* Ba3ZrRuSnO9 (Amm2): PBEsol density of states within about 0.4 eV of the Fermi level 0.220 states/eV per atom, spin polarisation near the Fermi level -43.55 %, largest spin moment on one atom 1.396 μB
* zirconium tetrachloride (ZrCl4) (P2/c, No. 13): LDA volume 24.6 Å³ per atom [experimental value: volume = 27.82 Å³/atom (diffraction)]